According to r2SCANh, orthorhombic Mg1 Na2 S2 (Ibam, no. 72) has a cell volume per atom of 22.4 Å^3/atom.

At the r2SCAN+rVV10 level, monoclinic manganese(III) oxychloride (P2_1/m, no. 11) shows a ρ_calc of 3.59 g cm⁻³, a decomposition energy ΔEd (compound minus competing phases) of 57 meV/atom and a cohesive energy Ec of 4.36 eV/atom.

According to r2SCAN+U+rVV10, monoclinic Mo2 Ni1 O7 (P2_1/c, no. 14) has a ρ_calc of 5.14 g cm⁻³ and a decomposition energy ΔEd (compound minus competing phases) of 51 meV/atom.

According to DFT-r2SCAN, TlRuO3 (R-3) has an energy by which FM order is favored over the best competing order of -253 meV per magnetic atom.

According to DFT-r2SCAN, orthorhombic Th4FeCoC4H2 (Pmmm, no. 47) has a formation energy per atom of -0.39 eV/atom.

According to DFT-r2SCAN, tetragonal B2 Mn4 Ni1 Si1 (I4/mcm, no. 140) has a formation energy per atom of -0.35 eV/atom.

According to DFT-r2SCAN, Ti4PbSiC2 (P-6m2) has a bulk modulus K of 151 GPa.

According to DFT-r2SCAN, monoclinic B2 C6 Mg1 (P2_1/c, no. 14) has a ρ_calc of 2.27 g cm⁻³, a decomposition energy ΔEd (compound minus competing phases) of 58 meV/atom and a cohesive energy Ec of 6.71 eV/atom.

According to r2SCAN+rVV10, monoclinic S6 Si2 Zr1 (P2_1/c, no. 14) has a cell volume per atom of 23.3 Å^3/atom.

According to r2SCAN+U+rVV10, monoclinic Bi2 Co1 O6 Sn1 (Pc, no. 7) has a ρ_calc of 8.75 g cm⁻³ and a decomposition energy ΔEd (compound minus competing phases) of 41 meV/atom.

According to DFT-r2SCAN, tetragonal Fe1 Mn2 (I4/mmm, no. 139) has a computed bandgap energy of 0.00 eV.

At the r2SCAN+U level, monoclinic titanium borate (C2/c, no. 15) shows a computed bandgap energy of 1.56 eV.

At the r2SCAN+U level, MnFeIn2O6 (P-6m2) shows a maximum local moment m_max of 3.86 Bohr magnetons, a magnetisation μ0M of 0.00 T and an energy by which FM order is favored over the best competing order of -93 meV per magnetic atom.

In experiments on CaF2 (Fm-3m), the shear modulus is 42.5 GPa (fluorite) and the Young's modulus is 99 GPa (polycrystal, Irtran 3). At the DFT-r2SCAN level, cubic calcium fluoride (Fm-3m, no. 225) shows a modulus of rigidity (G) of 44.2 GPa and a Young's modulus of elasticity of 114 GPa.

As measured, Cu1 Y1 (Pm-3m) has a formation enthalpy of -39 kJ/mol. At the DFT-r2SCAN level, tetragonal Cu1 Y1 (I4_1/amd, no. 141) shows a formation energy per atom of -0.21 eV/atom.

According to r2SCAN+U+rVV10, Mn3Fe4F18 (I-43m) has a cell volume per atom of 11.0 Å^3/atom.

At the DFT-r2SCAN level, aragonite-type lanthanum borate shows an electronic part of the relative permittivity at the r²SCAN level of 3.58.

In experiments on MnFe2O4 (Fd-3m), the volume is 10.96 Å³/atom (diffraction). According to r2SCAN+U, jacobsite (manganese ferrite) has a cell volume per atom of 11.1 Å^3/atom.

At the r2SCAN+rVV10 level, monoclinic Mo1 Se5 Ti1 V1 (P2_1/m, no. 11) shows a cell volume per atom of 20.2 Å^3/atom.

At the r2SCAN+U+rVV10 level, monoclinic Co1 Nb1 O6 Sn1 (P2, no. 3) shows a maximum local moment m_max of 3.02 Bohr magnetons, a magnetisation μ0M of 0.00 T and an energy by which FM order is favored over the best competing order of -15 meV per magnetic atom.

At the r2SCAN+U level, tetragonal F8 Fe2 Zn1 (P-4, no. 81) shows a bulk modulus K of 35 GPa.

According to r2SCAN+U, orthorhombic La2 O6 Tb1 Ti1 (Cmc2_1, no. 36) has a cell volume per atom of 15.3 Å^3/atom.

At the DFT-r2SCAN level, monoclinic N1 Sc3 (C2/m, no. 12) shows a net spin moment of 0.00 μB/atom.

According to DFT-r2SCAN, tetragonal Al5 In1 Mn3 (P4/nmm, no. 129) has a maximum local moment m_max of 3.26 Bohr magnetons and an energy by which FM order is favored over the best competing order of -28 meV per magnetic atom.